First-principles data

| Compound | Symmetry | Case | Functional | Remark | Result | measured |
|---|---|---|---|---|---|---|
| MgLaCuP2 | P3m1 | -0.8% biaxial strain in the (11-20) plane | DFT (r2SCAN) | - | lattice constant a 4.128 Å; lattice constant c 6.868 Å; density 4.700 g/cm³; mean distance to the nearest neighbour 2.564 Å; shortest distance from Cu to its first shell of neighbours 2.472 Å; longest distance from Cu to its first shell of neighbours 2.592 Å | - |
| orthorhombic ordered Ge0.5Si0.5O2 | Cmmm | at 16 GPa | DFT (r2SCAN) | - | lattice constant a 5.932 Å; lattice constant b 5.987 Å; lattice constant c 2.746 Å; density 5.610 g/cm³; mean distance to the nearest neighbour 1.772 Å; shortest distance from Ge to its first shell of neighbours 1.834 Å | - |
| monoclinic Sr2CN2BrI | Cm | - | DFT (r2SCAN) | - | lattice constant a 9.851 Å; lattice constant b 4.373 Å; lattice constant c 8.430 Å; density 3.882 g/cm³; mean distance to the nearest neighbour 2.196 Å; β of the conventional cell 96.20 ° | - |
| B4 zinc oxide | - | - | DFT (r2SCAN) | - | lattice constant a 3.239 Å; lattice constant c 5.231 Å; density 5.689 g/cm³; mean distance to the nearest neighbour 1.975 Å; shortest distance from Zn to its first shell of neighbours 1.975 Å; longest distance from Zn to its first shell of neighbours 1.980 Å | a = 3.25, c = 5.21 Å (wurtzite, 300 K), density 5.68 g/cm³ (zincite, specific gravity) |
| wurtz-kesterite Ag2ZnSiS4 | - | -3% uniaxial strain along [001] | hybrid DFT (HSE06) | - | lattice constant a 6.415 Å; lattice constant b 6.675 Å; lattice constant c 9.900 Å; density 4.333 g/cm³; mean distance to the nearest neighbour 2.261 Å; shortest distance from Ag to its first shell of neighbours 2.532 Å | unstrained Ag2ZnSiS4 (monoclinic, Pc): density 4.366 g/cm³ (calculated from X-ray cell) |
| indium antimonide-I | - | +3% biaxial strain in the (111) plane | DFT (r2SCAN) | - | lattice constant a 6.652 Å; density 5.345 g/cm³; mean distance to the nearest neighbour 2.846 Å; shortest distance from Sb to its first shell of neighbours 2.846 Å; longest distance from Sb to its first shell of neighbours 2.893 Å; strain normal to the (111) plane -1.654 % | unstrained InSb (F-43m): density 5.76 g/cm³ (solid at its melting point); unstrained InSb (cubic, F-43m): a = 6.48 Å |
| Nb3Ru | P4/mmm | - | DFT (r2SCAN) | - | lattice constant a 4.558 Å; lattice constant c 3.216 Å; density 9.439 g/cm³; mean distance to the nearest neighbour 2.789 Å; shortest distance from Ru to another atom 2.789 Å | - |
| SrMn2Sb2 | P-3m1 | - | DFT-PBEsol | not the ground state | lattice constant a 4.259 Å; lattice constant c 7.897 Å; density 5.903 g/cm³; mean distance to the nearest neighbour 2.737 Å | a = 4.58, c = 7.73 Å (single crystal, 120 K, single-crystal XRD) |
| tetragonal AgIn | I41/amd | - | DFT-PBEsol | - | lattice constant a 4.262 Å; lattice constant c 8.721 Å; density 9.337 g/cm³; mean distance to the nearest neighbour 3.014 Å | - |
| rhombohedral CsCu2BiCl6 | R-3 | at 1.5 GPa | DFT (r2SCAN) | - | lattice constant a 6.762 Å; lattice constant c 23.42 Å; density 3.661 g/cm³; mean distance to the nearest neighbour 2.367 Å; shortest distance from Cu to its first shell of neighbours 2.204 Å; longest distance from Cu to its first shell of neighbours 2.204 Å | - |
| rhombohedral GdCuO2 | R-3m | - | DFT-PBEsol | - | lattice constant a 3.590 Å; lattice constant c 16.88 Å; density 6.686 g/cm³; mean distance to the nearest neighbour 1.923 Å; mean distance from Cu to its 2 nearest neighbours 1.795 Å | - |
| Heusler ScCo2Sn | - | at 10 GPa | DFT (r2SCAN) | - | lattice constant a 6.053 Å; density 8.431 g/cm³; mean distance to the nearest neighbour 2.621 Å; shortest distance from Sc to its first shell of neighbours 2.621 Å; longest distance from Sc to its first shell of neighbours 2.621 Å; change in volume -5.957 % | ScCo2Sn (Fm-3m) at ambient pressure: a = 6.188 Å (diffraction) |
| tetragonal Ti3RhMn2 | P4/mmm | - | DFT-PBEsol | - | lattice constant a 2.969 Å; lattice constant c 8.992 Å; density 7.464 g/cm³; mean distance to the nearest neighbour 2.547 Å; mean distance from Mn to its 8 nearest neighbours 2.544 Å | - |
| Pt3Cu2 | R-3m | at 8 GPa | DFT (r2SCAN) | - | lattice constant a 2.691 Å; lattice constant c 32.34 Å; density 17.50 g/cm³; mean distance to the nearest neighbour 2.603 Å; shortest distance from Cu to its first shell of neighbours 2.600 Å; longest distance from Cu to its first shell of neighbours 2.691 Å | - |
| orthorhombic GaAl2Sb3 | Pmn21 | - | DFT (r2SCAN) | - | lattice constant a 4.362 Å; lattice constant b 13.09 Å; lattice constant c 6.152 Å; density 4.625 g/cm³; mean distance to the nearest neighbour 2.664 Å | - |
| monoclinic AlAsSe3 | C2/m | - | rVV10 | - | lattice constant a 17.01 Å; lattice constant b 3.590 Å; lattice constant c 10.15 Å; density 4.153 g/cm³; mean distance to the nearest neighbour 2.478 Å; β of the conventional cell 119.0 ° | - |